rock-salt strontium monoselenide (space group Fm-3m, cubic) by GGA-PBE -> lattice constant a 6.301 Å, density 4.423 g/cm³, mean distance to the nearest neighbour 3.151 Å, mean distance from Se to its 6 nearest neighbours 3.151 Å [experiment: a = 6.246 Å (rock salt), density = 4.54 g/cm³]
H5As3O10 (triarsenic acid) (space group P-1, triclinic) by rev-vdW-DF2 -> lattice constant a 4.737 Å, lattice constant b 5.712 Å, lattice constant c 7.226 Å, density 3.501 g/cm³, mean distance to the nearest neighbour 1.324 Å, mean spacing of the layers 5.439 Å [experiment: a = 7.27, b = 5.7, c = 4.67 Å (on the paper's own axes)]